First-principles data

compound & symmetry & system & functional & remark & result & measured \\
\hline
Al$_2$PAs & Cm & cadmium dopant on an aluminum site (site 5 of 6), doped with 16.7% cadmium & PBE & - & calculated widest gap near the Fermi level 0.902 eV; calculated gap between filled and empty levels 0.000 eV & - \\
NbGeSb & P4/nmm & (100) facet, slab thickness = 9.2 Å & PW91 & doubtful: it includes the strain energy of another functional's geometry & surface energy 1.4 J/m2 & - \\
Al$_5$GaSe$_3$S$_3$ & - & two-dimensional structure & PBE & doubtful & electron affinity 3.8 eV & - \\
Na2Li2TeSe & R3m & (11-20) surface, 4.7 Å film & PET-MAD-S 1.6 (machine-learned potential) & - & surface energy 0.3 J/m2 & - \\
B$_2$O$_3$ & R$\bar{3}$c & two-dimensional structure, 4 ML & rev-vdW-DF2 & - & cleavage energy 0.3 J/m2 & - \\
c-Si & - & (001) facet, 9.5 Å thick hydrogen-passivated film & HSE06@PBE & - & electron affinity 3.5 eV & - \\
HgCd$_2$S$_2$Se & P3m1 & gallium dopant on a cadmium site (next to 1 S and 3 Se), 1 in every 8 substituted & SevenNet-l3i5 (machine-learned potential) & - & substitution energy -0.1 eV & - \\
Cs$_2$Ga$_2$Te$_3$S & P1 & - & PET-OMat-S+D3(BJ) (machine-learned potential) & - & shear modulus (Hill average) 4.97 GPa; Young's modulus (Hill average) 13.00 GPa; highest zone-centre vibration of the computed cell 330.6 cm⁻¹; energy of mixing from CsGaS2 and CsGaTe2 in the C2/c structure 12.08 meV/atom; Poisson's ratio (Hill average) 0.307; longitudinal speed of sound in a polycrystal 1.993 km/s & - \\
rocksalt VC & Fm$\bar{3}$m & (001) facet, slab thickness = 10.4 Å & PBE & - & mean distance to the nearest neighbour 2.018 Å; distance between the film's outermost nuclei 8.427 Å; shortest distance between two atoms 1.941 Å & - \\
Al2O3 & R-3 & (11-20) surface, 7.2 Å film & HSE06@PBE & - & electron affinity 3.3 eV & Al2O3 (phase not stated): electron affinity 1 eV \\
B19 WIr & - & (100) facet, slab thickness = 6.7 Å & r2SCAN & - & mean distance to the nearest neighbour 2.664 Å; distance between the film's outermost nuclei 4.356 Å; shortest distance between two atoms 2.653 Å & - \\
HfPt$_2$Se$_5$Te & Cm & (010) facet, slab thickness = 7.5 Å & PBEsol & - & ionization potential 5.3 eV & - \\
WMoCSi & P3m1 & neutral tungsten monovacancy, 36-atom simulation cell & revTPSS & - & density of states within about 0.4 eV of the Fermi level 0.551 states/eV per atom & - \\
Nb & Im$\bar{3}$m & zirconium on a lattice site, 1 in every 32 substituted & PBE & - & substitution energy 0.3 eV & - \\
BiCl$_2$F & P4/mmm & - & GLLB-SC & - & calculated band gap 2.8 eV & - \\
AuAg$_9$InSn & Pm & magnesium dopant on a silver site (next to 8 Ag, 2 Au and 2 Sn), 1 in every 18 substituted & LDA & doubtful: it includes the strain energy of another functional's geometry & substitution energy -0.8 eV & - \\
VNbO$_4$ & I$\bar{4}$m2 & (100) facet, slab thickness = 7.7 Å & PBEsol & - & work function 4.4 eV & - \\
Rb$_2$PbCl$_6$ & Fm$\bar{3}$m & - & LDA & - & calculated widest gap near the Fermi level 2.988 eV; calculated gap between filled and empty levels 1.103 eV & - \\
W$_4$S$_5$Te$_3$ & Cm & vanadium dopant on a tungsten site (next to 5 S and 1 Te), 1 in every 8 substituted & rev-vdW-DF2 & doubtful: it includes the strain energy of another functional's geometry & substitution energy -0.5 eV & - \\
Pb$_2$SSe & R$\bar{3}$m & (11$\bar{2}$0) facet, slab thickness = 4.3 Å & HSE06 & - & ionization potential 5.3 eV & - \\
Cd$_2$ZnHgSSe$_3$ & Pm & - & MACE-MPA-0 (machine-learned potential) & - & bulk modulus 45 GPa & - \\
body-centered cubic W & - & (110) facet, slab thickness = 4.5 Å & revPBE & doubtful: it includes the strain energy of another functional's geometry & surface energy 3.0 J/m2 & W (Im-3m): mean surface energy 2.8 J/m² (solid-vapor surface) \\
Ta$_5$NbN$_6$ & P$\bar{6}$2m & (10$\bar{1}$0) facet, slab thickness = 13.5 Å & PBEsol & - & surface energy 3.5 J/m2 & - \\
SiH & P$\bar{3}$m1 & - & r2SCAN+D3(BJ) & doubtful & lattice constant c 4.942 Å & a = 3.83, c = 5.4 Å (diffraction) \\
rock-salt TaC & Fm-3m & neutral C vacancy, 32-atom cell, Ta-rich & PBEsol & - & formation energy -0.7 eV & - \\
InTaS$_2$Se$_2$ & P2$_1$/c & (001) facet, slab thickness = 12.7 Å & r2SCAN & - & ionization potential 6.1 eV & - \\
TiO$_2$(B) & - & (001) facet, slab thickness = 12.5 Å & HSE06 & - & ionization potential 7.9 eV & TiO2 (P42/mnm): ionisation energy 7.36 eV (single crystal, (001) face, photoelectron spectroscopy) \\
VWSi$_4$ & Cmmm & - & PBEsol & without LO-TO splitting & highest zone-center phonon 433 cm-1 & - \\
InGa$_2$AlP$_4$ & Cm & - & PBEsol & - & calculated widest gap near the Fermi level 1.075 eV; calculated gap between filled and empty levels 1.075 eV & - \\
KCaCO$_3$F & P$\bar{6}$m2 & (11$\bar{2}$0) facet, slab thickness = 12.9 Å & r2SCAN & doubtful: it includes the strain energy of another functional's geometry & surface energy 0.5 J/m2 & - \\
wurtzite AlP & P63mc & (10-10) surface, 13.5 Å film & HSE06 & - & calculated band gap 2.5 eV & bulk AlP (F-43m): band gap 2.45 eV (300 K, indirect absorption edge) \\
ZrTaAlC & P$\bar{3}$m1 & - & PBE & - & lattice constant a 3.210 Å; lattice constant c 14.23 Å & - \\